First-principles data

Crystal  Space group  Case  Theory  Remark  Result  measured
(100) ZnMn<sub>3</sub>O<sub>4</sub> surface  Pmm2  -  r2SCAN+U  -  surface energy σ 1.22 J/m²  -
tetragonal cesium azide  -  -  AFQMC on cohesion (against r2SCAN)  -  cohesive energy correction ΔE<sub>coh</sub> from AFQMC -0.02 eV per atom  -
BaRh<sub>2</sub>Ge<sub>2</sub>As<sub>4</sub>  Pc  -  DFT-r2SCAN  -  formation energy -0.49 eV per atom  -
InHfSbS<sub>5</sub>  P2<sub>1</sub>/m  -  DFT-r2SCAN  -  total magnetic moment per atom 0.00 μ_B/atom  -
Sr<sub>3</sub>MnSbF<sub>5</sub>  P6<sub>3</sub>mc  -  r2SCAN+U  -  incompressibility 57 GPa  -
RuSbTe<sub>4</sub>  Pca2<sub>1</sub>  -  r2SCAN+rVV10  -  total magnetic moment per atom 0.00 μ_B/atom  -
Ba<sub>4</sub>CuInBi<sub>4</sub>  P-1  NM calculation  DFT-r2SCAN  -  ρ 6.70 g/cm3; crystal binding energy relative to isolated atoms 3.24 eV per atom; N(E<sub>F</sub>) 0.026 per eV per atom  -
chromium germanium carbide MAX phase  P6<sub>3</sub>/mmc  -  DFT-PBEsol  -  volume 10.8 Å^3/atom  -
Zr3Cu5  P4/mmm  -  DFT-r2SCAN  the magnetic order is undecided  highest magnetic moment on any atom 0.23 μB; J<sub>s</sub> 0.00 T; modulus of the electron spin polarization P(E<sub>F</sub>) 0.00 %; energy advantage of parallel spin alignment over the best alternative arrangement -2 meV per magnetic atom  -
(101) LiSi<sub>2</sub>B surface  P4<sub>2</sub>/nmc  -  DFT-PBEsol  -  surface energy σ 1.44 J/m²  -
NaWO<sub>3</sub>  Pm-3m  -  DFT-r2SCAN  -  total magnetic moment per atom 0.00 μ_B/atom  -
Si<sub>3</sub>S<sub>7</sub>  P-1  -  r2SCAN+rVV10  -  ρ 2.09 g/cm3; energy relative to the most stable decomposition products 17 meV/atom; crystal binding energy relative to isolated atoms 4.26 eV per atom  -
AlBSF<sub>4</sub>  Fmmm  -  r2SCAN+rVV10  -  formation energy -2.78 eV per atom  -
CO2  I-42d  compare: structure  DFT-PBEsol  -  V<sub>0</sub> (PBEsol) 7.59 Å^3/atom; E<sub>f</sub> (PBEsol) -1.028 eV per atom  CO2 (Pa-3): volume 14.82 Å³/atom (150 K, diffraction)
ordered Zr<sub>0.5</sub>Ti<sub>0.5</sub>CrGe  P-62m  -  DFT-r2SCAN  -  formation energy -0.49 eV per atom  -
beryllium metaphosphate  I-42d  -  DD-RSH-CAM  -  calculated bandgap energy 11.48 eV  -